DFT results

## CuAl [P1̄, No. 2]
CHGNet 0.3.0 (machine-learned potential) results
volume: 14.0 Å³/atom
measured: CuAl (C2/m): volume = 14.03 Å³/atom (diffraction)

## LiSbTi₂S₆ [R3, No. 146]
GW (G0W0@PBE) results
computed smallest direct gap: 1.410 eV

## Ni₂CoFe [Pmm2, No. 25]
PBEsol results
energy of formation: -0.06 eV/atom

## SiGe [P63/mmc]
PW91 results
remark: doubtful: it includes the strain energy of another functional's geometry
energy relative to the Pmma structure: 381.3 meV/atom